formula; symmetry; system; expt.; theory; remark; cell volume per atom [Å^3/atom]
Sn₄CuAu₄; I4̄2m, #121; -; -; DFT (r2SCAN); -; 22.0
Ta4Mo3; R3m; -; -; PET-OMAD-S (machine-learned potential); -; 16.5
CuTa; Cmcm, #63; -; -; EAM (force field); doubtful: it relaxed to a cell whose proportions differ from the given one's by over 8%; 14.3
BiCa₄S₂Cl; I4/mmm, #139; -; -; PET-OMAD-S (machine-learned potential); -; 25.6
Cd5Zn2Se7; R3m; +1.5% biaxial strain in the (0001) plane; -; SevenNet-0 (machine-learned potential); -; 28.6
D019 InTi₃; -; -0.5% uniaxial deformation along [11̄00]; -; DFT (PBEsol); -; 17.4
NaTl2TaSe4; I-42m; -; -; DFT (r2SCAN); -; 29.8
Sr₄AsBr₅; C2/m, #12; -; -; PET-MAD-S 1.6 (machine-learned potential); -; 36.4
GaNi₂Pt; I4̄m2, #119; external pressure of 10 GPa; -; DFT (PBEsol); -; 11.8
C₆H₃Cl₂NO₂; P2₁/m, #11; -; volume 13.26 Å³/atom (293 K, diffraction); PET-OMat-S+D3(BJ) (machine-learned potential); -; 12.6
perovskite NiLaO₃; R3̄c, #167; -; volume 11.25 Å³/atom (diffraction); DFT (r2SCAN); -; 11.1
NiLuLiSi; F4̄3m, #216; -; -; PET-OMat-S (machine-learned potential); -; 14.3
PtHfSr₂O₆; C2/m, #12; -; -; DFT (PBEsol); -; 12.8
Si2HCl5; P21/c; at 1 GPa; -; vdW-DF2; -; 24.4
In₂YRbBr₆; R3, #146; under biaxial strain of -0.8% in the (101̄0) plane; -; SevenNet-l3i5 (machine-learned potential); -; 42.5
Ga₄PBi₃; R3m, #160; -; -; PET-MAD-S 1.6 (machine-learned potential); -; 29.0